Computed values

1. MnFe2Ga (space group Fm-3m): hybrid DFT (HSE06) (remark: not the ground state) calculated E_g 0.00 eV
2. AuCu2Sn3 (space group R-3): r2SCAN+SOC calculated E_g 0.00 eV
3. In6AlGa3P10 (space group C2): RS-DDH calculated E_g 1.66 eV
4. ZrSnSe4 (space group P2/c), two-dimensional crystal, 1L nanosheet: HSEsol calculated E_g 1.14 eV
5. AgCdHgBSe4 (space group I-4): r2SCANh calculated E_g 0.92 eV
6. Rb2Be8As5P (space group P2/m): CAM-B3LYP calculated E_g 3.35 eV
7. Sc3Pt2In (space group P4/mmm), (110) facet, 9.3-Å-thick slab: DFT (PBEsol) calculated E_g 0.00 eV
8. MoPd12 (space group Im-3): DFT (PBEsol) calculated E_g 0.00 eV
9. BaS3 (space group Aea2), (100) facet, 13.7-Å-thick slab: hybrid DFT (HSE06) calculated E_g 2.24 eV [experiment: BaS3 (P-421m): band gap 2.51 eV (nanostructure, diffuse reflectance)]
10. Ba8S7O (space group P-3m1): DFT (r2SCAN) calculated E_g 2.18 eV
11. Ti4AuAsN2 (space group P-6m2): hybrid DFT (HSE06) calculated E_g 0.00 eV
12. HfZr5N5 (space group C2/m), (100) facet, 9.6-Å-thick slab: hybrid DFT (HSE06) calculated E_g 0.00 eV